Calculated properties

| crystal | symmetry | theory | result | experiment |
|---|---|---|---|---|
| hexagonal ordered In0.5Ga0.5Te | P6_3mc | HSE06+D3 | magnetic moment per atom 0.0 μB/atom | - |
| beta-LiGaO2 | - | HSE06 | calculated direct band gap 5.09 eV; density ρ 4.18 g/cm^3; decomposition energy ΔE_d (compound minus competing phases) -100 meV atom⁻¹ | band gap = 5.6 eV (powder, optical band gap), density = 4.19 g/cm³ (orthorhombic, class 2mm) |
| ErAlWO6 | P312 | r2SCAN | heat of formation -3.1 eV atom⁻¹ | - |
| Sr2GaSn | Amm2 | r2SCAN | logarithmic moment ω_log of the Eliashberg spectral function at the r2SCAN level 10.5 meV; λ⟨ω²⟩ (r2SCAN) 29 meV² | - |